[HSE06] RbCO2N4 [C2/c]: cell volume per atom = 15 Å^3/atom; vs measured: volume 13.92 Å³/atom (153 K, diffraction)
[r2SCAN] Ni3RuSi2 [Pmc21]: cell volume per atom = 11 Å^3/atom
[r²SCAN+rVV10] Rb4HfS4 [I-42m]: cell volume per atom = 43 Å^3/atom
[r2SCAN] SrCoSi [P4/nmm]: cell volume per atom = 23 Å^3/atom
[r2SCAN] YO [R-3m]: cell volume per atom = 18 Å^3/atom
[r2SCAN] NaAlTi3O8 [Cm]: cell volume per atom = 11 Å^3/atom
[r2SCAN] Sc3Rh4Cu [R-3m]: cell volume per atom = 15 Å^3/atom
[vdW-DF3-opt2] Mg2Al2Se4S [P-3m1]: cell volume per atom = 23 Å^3/atom